Compound, Symmetry, Case, Method, Remark, Result, experimental value
mercury indium gallium telluride Hg2InGa3Te8, #5, -, r2SCAN+rVV10, -, formation enthalpy -0.36 eV atom⁻¹, -
rubidium chromium fluoride RbCrF3, #221, -, DFT-r2SCAN, -, volume 14.7 Å^3/atom, -
NbBO4, I41/a, -, DFT-r2SCAN, -, bulk modulus 297 GPa, -
hexagonal tantalum(V) oxide, -, -, DFT-HSE06, -, "theoretical smallest direct band-gap energy Eg,dir 3.05 eV", "Ta2O5 (Amm2): band gap = 4.0 eV (powder, diffuse reflectance)"
Cr2SiB2, #65, -, DFT-r2SCAN, -, magnetic moment 0.00 μB/atom, -
Sn2Hf5Te2Se10, #6, -, r2SCAN+rVV10, -, volume 27.5 Å^3/atom, -
lithium palladium oxide Li2PdO2, #71, -, DFT-HSE06, -, "theoretical smallest direct band-gap energy Eg,dir 3.79 eV; theoretical density 4.93 g/cm^3; decomposition energy ΔEd (compound minus competing phases) -96 meV atom⁻¹", "density = 4.85 g/cm³ (Li2CuO2 type, single crystal, X-ray density, single-crystal X-ray diffraction)"
beryllium boride BeB7, #12, -, r2SCAN+rVV10, -, theoretical energy band gap 1.14 eV, -
Se8IBr, P1, -, r2SCAN+D4, without LO-TO splitting, highest phonon wavenumber at q = 0 (without LO–TO splitting) 250 cm⁻¹, -
MnH2F4, #43, transition: Néel, "r2SCAN+U fit to orders, mean field", -, T_N^MF (total-energy mapping) 42 K, -
barium manganese iron arsenide Ba2Mn3FeAs4, #51, -, DFT-r2SCAN, -, magnetic moment 0.00 μB/atom, -
barium antimonate, #162, -, DFT-r2SCAN, -, magnetic moment 0.00 μB/atom, -
GdTaN2, P63/mmc, -, DFT-PBE, -, maximum on-site magnetic moment 6.76 μ_B; volume magnetization μ0M 0.00 T; absolute spin polarisation at the Fermi level 0.0 %; energetic preference for ferromagnetism over the lowest-lying alternative ordering -3 meV per magnetic atom, -
thorium manganese cobalt arsenide ThMnCoAs2, #139, -, DFT-r2SCAN, -, magnetic moment 0.00 μB/atom, -
barium gadolinium oxide BaGd2O4, #227, -, DFT-r2SCAN, -, magnetic moment 0.00 μB/atom, -
Bi2Mn2MgSr2O2, #139, -, DFT-r2SCAN, -, formation enthalpy -1.54 eV atom⁻¹, -
BaMnS2, Cmcm, -, PBEsol+DMFT at 600 K, -, relative spectral weight of the magnetic ions at the poorer edge of that gap 0.0 %, -
GaPdRhUGe, #129, -, DFT-r2SCAN, -, theoretical density 10.78 g/cm^3; decomposition energy ΔEd (compound minus competing phases) 65 meV atom⁻¹; atomization energy per atom 4.98 eV atom⁻¹; DOS at the Fermi level 0.88 per eV per atom, -
Mg3V2O5, R-3m, -, DFT-r2SCAN, -, theoretical density 4.45 g/cm^3; decomposition energy ΔEd (compound minus competing phases) 14 meV atom⁻¹; atomization energy per atom 5.54 eV atom⁻¹, -
Mn2Ga2S5, P-3m1, -, DFT-r2SCAN, -, magnetic moment 0.00 μB/atom, -
cesium rubidium barium antimonide CsRbBa2Sb2, #31, -, r2SCAN+rVV10, -, theoretical density 4.44 g/cm^3; atomization energy per atom 2.95 eV atom⁻¹, -
Ti-V-In compound TiVIn2, #123, without spin polarization, DFT-r2SCAN, -, theoretical density 7.58 g/cm^3; atomization energy per atom 3.59 eV atom⁻¹; DOS at the Fermi level 0.573 per eV per atom, -
AgInS2, R-3m, -, r2SCAN+rVV10, -, S-p weight at the VB edge 70 %; Ag d character of the valence band edge 25 %, -
copper niobium iodide CuNbI6, #10, -, r2SCAN+rVV10, -, magnetic moment 0.00 μB/atom, -